Computed values

compound	space group	system	theory	remark	result	experimental value
Fe2AlGe	No. 42	-	vdW-DF2	doubtful: it includes the strain energy of another functional's geometry	enthalpy of formation 0.00 eV per atom	-
Y2AuIr	No. 225	-	PET-MAD-S 1.6 (machine-learned potential)	-	compression modulus 94 GPa	-
C8H18As2O4	No. 12	at 2 GPa	rVV10	-	V/N 9.3 Å^3/atom	-
silver selenogallate	No. 84	on the lattice of AgAlSe2	hybrid DFT (HSE06)	-	theoretical minimum direct energy gap 3.542 eV; Voigt–Reuss–Hill shear modulus 3.82 GPa; Young's modulus (Voigt–Reuss–Hill average) 9.72 GPa; second-order elastic constant C11 14.04 GPa; second-order elastic constant C12 -2.28 GPa; second-order elastic constant C13 3.32 GPa	unstrained AgGaSe2 (I-42d): band gap = 1.83 eV
Sb2PTe3	No. 8	+0.5% uniaxial strain along [001]	r2SCAN+D3(BJ)	doubtful: the cells may differ in a second way, such as a distortion that only some of them made, so their differences needn't come from the stated change	strain energy -1.439 meV per atom; uniaxial stress (tension positive) 0.179 GPa	-
Sc4SeSTe4	Pm	-	HSE06+D3	-	average distance from the Sc site to the atoms in its nearest-neighbour shell 2.840 Å	-
NbMnGa	No. 194	-	DFT (r2SCAN)	-	net spin moment 0.90 Bohr magnetons per atom	-
CsNa2NbSe4	No. 121	-	DFT (r2SCAN)	-	theoretical minimum direct energy gap 2.036 eV	-
alpha-CF4	C2/c	-	MN12-SX	-	theoretical band gap 11.81 eV	-
LaFeAl4	No. 51	-	rMS-RPBEl	-	electronic density of states near the Fermi level (within about 0.4 eV) 0.580 states/eV per atom	-
TlHBr2	I4/mcm	-	DFT (r2SCAN)	-	average electron effective mass 0.31 m₀	-
CoPt7	No. 225	-	hybrid DFT (HSE06)	doubtful	lowest zone-centre optic mode frequency (negative when imaginary) 80.61 1/cm	-
Ti2Ta5	No. 166	-1% uniaxial strain along [11-20]	PBEsol+DMFT	-	theoretical band gap 0.00 eV	-
TiNb3S6Se2	No. 166	-	PET-OMAD-S (machine-learned potential)	-	compression modulus 59 GPa	-
CrTi5MoN7	No. 160	on the lattice of CrTi5HfN7	DFT (r2SCAN)	-	net spin moment 0.17 Bohr magnetons per atom	-
Rb2CuNiCl6	No. 164	-	TM	doubtful: it includes the strain energy of another functional's geometry	enthalpy of formation -1.30 eV per atom	-
AuSn2Sb3	No. 9	-	DFT (PBEsol)	-	enthalpy of formation 0.03 eV per atom	-
MnFe2SiGe	No. 6	-	HSEsol	-	theoretical band gap 0.00 eV	-
Hf2CrMoN2	No. 38	-	DFT (PBEsol)	doubtful	degree of spin polarisation around E_F 12.92 %	-
elemental phosphorus	No. 166	at 2 GPa	r2SCAN+D3(BJ)	-	theoretical band gap 1.69 eV	P (black phosphorus) at ambient pressure: band gap = 0.3 eV (multilayer)
antiperovskite Sc3InN	No. 221	-	LAK	-	V/N 18.4 Å^3/atom	volume = 17.60 Å³/atom (diffraction)
krypton	No. 225	at 6 GPa	rVV10	-	average electron effective mass 0.34 m₀	Kr (solid, Fm-3m) at ambient pressure: electron mass = 0.5 m_e (from Wannier series of methyl iodide impurity, impurity absorption spectra)
elemental ruthenium	No. 229	-	AM05	-	electronic density of states near the Fermi level (within about 0.2 eV) 1.868 states/eV per atom; average electron speed at the Fermi level 3.836 10⁵ m/s; E − E_fcc 553.1 meV per atom	-
BeMg3S2Se2	No. 160	-2.25% biaxial strain in the (10-10) plane	hybrid DFT (HSE06)	-	theoretical minimum direct energy gap 3.522 eV; hole eff. mass (directional harmonic avg.) 0.634 m₀; strain energy 3.173 meV per atom; ⟨σ_∥⟩ (tension positive) -0.601 GPa	-